Computed values

SiGe3O8 (space group C2), -2% uniaxial strain along [010] / HSE06 / theoretical smallest direct gap: 5.803 eV
trigonal AlGa2BN4 (space group P3m1) / PET-OMAD-S (machine-learned potential) / volume: 9.8 Å³/atom
tetragonal SnS2 (space group P42/mnm) / PET-OMAD-S+D3(BJ) (machine-learned potential) (remark: without LO-TO splitting) / highest zone-center phonon: 367 cm-1 [measured: SnS2 (P-3m1): highest zone-centre phonon = 339 cm⁻¹ (single crystal, room-temperature far-infrared reflectivity)]
monoclinic Ge3Si5C4 (space group Pm), +1.2% biaxial strain in the (100) plane / r2SCAN / density of states within about 0.4 eV of the Fermi level: 0.154 states/eV per atom / mean in-plane stress, positive in tension: 2.422 GPa
orthorhombic Al2B4N3As3 (space group Amm2) / LDA / theoretical smallest direct gap: 1.085 eV
Sc2TaNbO8 (space group I-4) / r2SCAN / electron effective mass: 2.36 m_e
w-BN (space group P63mc), -2.25% biaxial strain in the (0001) plane, other dimensions held / GFN1-xTB (tight binding) (remark: without LO-TO splitting) / highest zone-center phonon: 1092 cm-1 [measured: unstrained BN (hexagonal, AA' stacking, P63/mmc): highest zone-centre phonon = 1366 cm⁻¹ (Raman spectroscopy)]
rhombohedral Co8TaTi3 (space group R3m) / EAM (force field) (remark: without LO-TO splitting) / highest zone-center phonon: 418 cm-1
GdPtHgCd (space group F-43m), +0.8% uniaxial strain along [111] / PBE / density of states within about 0.2 eV of the Fermi level: 0.606 states/eV per atom / mean Fermi velocity: 6.499 10⁵ m/s / spin polarisation near the Fermi level: -2.07 % / largest spin moment on one atom: 6.969 μB / energy relative to the unstrained cell: 0.185 meV/atom / uniaxial stress, positive in tension: 0.379 GPa
monoclinic Sr2SeSO2 (space group Cc) / HSE06@PBE / theoretical smallest direct gap: 2.331 eV
AuBe5-type Ni5Zr, -2.4% biaxial strain in the (111) plane / PET-OMat-S (machine-learned potential) / energy relative to the unstrained cell: 15.86 meV/atom / mean in-plane stress, positive in tension: -8.855 GPa
FeC2N2Se2 (space group C2/m), on the lattice of FeC2N2S2 / r2SCAN+rVV10 (remark: doubtful) / theoretical smallest direct gap: 1.379 eV
Mg (space group C2/m) / PBEsol / shortest distance from Mg to another atom: 3.149 Å
trigonal Al3InP2As2 (space group P3m1) / PBEsol (remark: without LO-TO splitting) / highest zone-center phonon: 424 cm-1
SnCdSeTe (space group P4/nmm) / rev-vdW-DF2 / formation energy: -0.37 eV/atom
orthorhombic PbRb2O3 (space group Cmcm) / PBE / electron effective mass: 0.46 m_e
monoclinic Ga6PAs2Sb3 (space group Pm) / PBE / lattice constant a: 5.920 Å / lattice constant b: 4.204 Å / lattice constant c: 12.64 Å / density: 5.090 g/cm³ / mean distance to the nearest neighbour: 2.512 Å / β of the conventional cell: 90.03 °
trigonal ZrVS2Se2 (space group P-3m1), +3% biaxial strain in the (0001) plane / PBE / magnetic moment: 0.19 μB/atom
rhombohedral Cu4PtCo2 (space group R3m), -3.6% biaxial strain in the (0001) plane / r2SCAN / density of states within about 0.2 eV of the Fermi level: 0.589 states/eV per atom / spin polarisation near the Fermi level: -53.35 % / largest spin moment on one atom: 1.970 μB
TaSiGe2 (space group P-4m2) / LDA / volume: 22.6 Å³/atom
hexagonal Ga2NBr (space group P-6m2) / LDA / volume: 20.3 Å³/atom
orthorhombic Zr4CN3 (space group Cmmm), +1% uniaxial strain along [001] / LDA / density of states within about 0.2 eV of the Fermi level: 0.276 states/eV per atom / energy relative to the unstrained cell: 1.421 meV/atom / uniaxial stress, positive in tension: 3.927 GPa
Ga3As2Sb (space group P3m1), +1% biaxial strain in the (0001) plane / PET-MAD-S 1.6 (machine-learned potential) / energy relative to the unstrained cell: 2.041 meV/atom / mean in-plane stress, positive in tension: 1.285 GPa
Cd2GeSiN4 (space group Pc) / SevenNet-0 (machine-learned potential) / shear modulus (Hill average): 68.81 GPa / Young's modulus (Hill average): 179.8 GPa / Poisson's ratio (Hill average): 0.306 / longitudinal speed of sound in a polycrystal: 6.327 km/s / transverse speed of sound in a polycrystal: 3.343 km/s / elastic Debye temperature: 474.9 K
trigonal Hg2SSe (space group P3m1), -2% biaxial strain in the (0001) plane / PBE / volume: 28.2 Å³/atom
orthorhombic PdCo3B2 (space group Fmm2), no spin / RPBE (remark: doubtful: it includes the strain energy of another functional's geometry) / energy relative to the ferromagnetic start: 72.14 meV per Co atom
LiBSe2 (space group P3m1) / PBE (remark: doubtful: the gap is so narrow that the bands may be crossed or inverted) / theoretical smallest direct gap: 0.088 eV
Ti2HfSe6, nanosheet, +1.2% uniaxial strain in its plane, at right angles to a shortest lattice vector / HSEsol (remark: doubtful: the step to a band edge, which was taken from another method's bands, may not hold here) / electron affinity: 5.17 eV
LaGa2 (space group P6/mmm) / PW91 / volume: 24.3 Å³/atom [measured: volume = 23.71 Å³/atom (diffraction)]
GeIn2S2Te2, nanosheet / PBEsol (remark: doubtful) / work function: 5.39 eV
trigonal K4SbTaO6 (space group P3), -4.5% uniaxial strain along [0001] / SevenNet-l3i5+D3(BJ) (machine-learned potential) / energy relative to the unstrained cell: 14.56 meV/atom / uniaxial stress, positive in tension: -6.427 GPa
half-Heusler BiNiSc / PBE / volume: 20.3 Å³/atom